WH (P6_3/mmc), -4.5% (0001) biaxial strain
functional: r²SCAN
D(E) averaged from about 0.2 eV below to about 0.2 eV above E_F: 0.405 states/eV per atom
average Fermi velocity: 5.112 10⁵ m/s
strain energy per atom: 72.67 meV per atom
mean in-plane normal stress in the tension-positive convention: -31.57 GPa

PbCdCu2O2Te2 (Fmm2), at 2 GPa
functional: PBEsol
D(E) averaged from about 0.2 eV below to about 0.2 eV above E_F: 0.320 states/eV per atom

RhPt2 (P-3m1)
functional: PBEsol
D(E) averaged from about 0.2 eV below to about 0.2 eV above E_F: 1.779 states/eV per atom
average Fermi velocity: 3.697 10⁵ m/s
isotropic shear modulus μ (Hill approximation): 103.2 GPa
Young's modulus (Voigt–Reuss–Hill average): 277.0 GPa
C11: 435.9 GPa
C12: 231.6 GPa

BaNa2Y (P4/mmm), on the lattice of BaCa2Y
functional: rMS-RPBEl
D(E) averaged from about 0.2 eV below to about 0.2 eV above E_F: 1.657 states/eV per atom
average Fermi velocity: 2.363 10⁵ m/s

AlCuIrMg (F-43m)
functional: PBEsol
D(E) averaged from about 0.2 eV below to about 0.2 eV above E_F: 0.346 states/eV per atom
average Fermi velocity: 8.215 10⁵ m/s
isotropic shear modulus μ (Hill approximation): 49.02 GPa
Young's modulus (Voigt–Reuss–Hill average): 132.6 GPa
C11: 172.0 GPa
C12: 138.6 GPa

AlAuLa (P-62m), cell parameters taken from LaNiAl
functional: MN12-L
remark: doubtful
D(E) averaged from about 0.2 eV below to about 0.2 eV above E_F: 0.344 states/eV per atom

Pd7Ti (Fm-3m), -1.5% (001) biaxial strain
functional: SCAN+rVV10
D(E) averaged from about 0.2 eV below to about 0.2 eV above E_F: 1.020 states/eV per atom

ScCuSi (P63/mmc), +0.8% biaxial strain in the (0001) plane
functional: r2SCAN-L
D(E) averaged from about 0.2 eV below to about 0.2 eV above E_F: 0.401 states/eV per atom
strain energy per atom: 1.224 meV per atom
mean in-plane normal stress in the tension-positive convention: 1.878 GPa

Ni3Au (Pm-3m)
functional: MS-B86bl
D(E) averaged from about 0.2 eV below to about 0.2 eV above E_F: 1.386 states/eV per atom
average Fermi velocity: 2.232 10⁵ m/s
spin polarisation of the electronic states near the Fermi level: -77.43 %
maximum spin magnetic moment on a single atom: 0.716 Bohr magnetons

CuCd4 (I4/mmm), cell parameters taken from Au4Cu
functional: r²SCAN
D(E) averaged from about 0.2 eV below to about 0.2 eV above E_F: 0.289 states/eV per atom

HgSbP (Cm), -0.8% uniaxial strain along [010]
functional: HSE12s
D(E) averaged from about 0.2 eV below to about 0.2 eV above E_F: 0.049 states/eV per atom

AgTi3Mg2 (P4/mmm)
functional: r²SCAN
remark: doubtful
D(E) averaged from about 0.2 eV below to about 0.2 eV above E_F: 0.599 states/eV per atom
spin polarisation of the electronic states near the Fermi level: 4.39 %
maximum spin magnetic moment on a single atom: 1.224 Bohr magnetons
direction-averaged Drude plasma frequency: 2.858 eV
unscreened plasma energy in the basal plane: 3.317 eV
Drude plasma frequency for light polarized along c: 1.585 eV

In3MgBa2 (Cm)
functional: HSE12s+SOC
D(E) averaged from about 0.2 eV below to about 0.2 eV above E_F: 0.446 states/eV per atom

RuZr2 (P-3m1), cell parameters taken from Ta2Ru
functional: HSE06
D(E) averaged from about 0.2 eV below to about 0.2 eV above E_F: 0.868 states/eV per atom

AlRuNb (Cmcm), cell parameters taken from ZrRuAl
functional: vdW-DF2
D(E) averaged from about 0.2 eV below to about 0.2 eV above E_F: 0.624 states/eV per atom

fluorite-type LaH2 (Fm-3m), +3% biaxial strain in the (110) plane, other dimensions held
functional: PBEsol
D(E) averaged from about 0.2 eV below to about 0.2 eV above E_F: 0.338 states/eV per atom
average Fermi velocity: 4.848 10⁵ m/s
direction-averaged Drude plasma frequency: 3.766 eV
direction-averaged ρλ: 17.56 10⁻¹⁶ Ω m²
strain energy per atom: 12.57 meV per atom
mean in-plane normal stress in the tension-positive convention: 4.322 GPa
experimental value: LaH2 (Fm-3m): plasma energy = 3.88 eV (film, ellipsometry)